[hybrid DFT (HSE06)] ordered Li2Sn0.5Si0.5S3 (No. 1), +3% uniaxial strain along [100]: onset of the high-absorption region (α ≥ 10/μm) = 3.857 eV, reflectance (589 nm) = 13.44 %, refractive index at 589 nm = 2.158, extinction coefficient at 589 nm = 0.000, refractive index at 193 nm = 2.606, extinction coefficient at 193 nm = 1.056
[non-SCC DFTB (tight binding)] SiO2 (No. 40), at 16 GPa: V/N = 10.1 Å3/atom [lab value: SiO2 (P3121) at ambient pressure: volume = 12.62 Å³/atom (diffraction)]
[hybrid DFT (HSE06)] CoPd5 (No. 155), -3% biaxial strain in the (0001) plane: calculated energy gap = 0.00 eV
[DFT (PBEsol)] KTlZn2P2 (No. 164) (remark: without LO-TO splitting): top zone-centre optical mode = 339 cm^-1